Computed values

[PBE] LaNi2P2 [I4/mmm], +1% uniaxial strain along [110]: atomic volume = 16 Å3/atom [measured: unstrained LaNi2P2 (I4/mmm): volume 15.47 Å³/atom (diffraction)]
[SevenNet-0 (machine-learned potential)] Ge3N2P2 [Pm], -1% biaxial strain in the (001) plane: atomic volume = 16 Å3/atom
[PBE] SnCSi [Cm]: atomic volume = 19 Å3/atom
[MEAM (force field)] MnFe3 [Pmm2]: atomic volume = 12 Å3/atom
[PBE] AgBSi [P63/mmc], at 2.5 GPa: atomic volume = 14 Å3/atom
[PBEsol] TiNi [P4/nmm], +1% biaxial strain in the (001) plane: atomic volume = 13 Å3/atom [measured: unstrained TiNi (P21/m): volume 13.69 Å³/atom (diffraction)]
[WC] GeSc2Se2Te2 [Imm2]: atomic volume = 26 Å3/atom
[r2SCAN] RhTe [P63/mmc]: atomic volume = 20 Å3/atom [measured: volume 19.51 Å³/atom (diffraction)]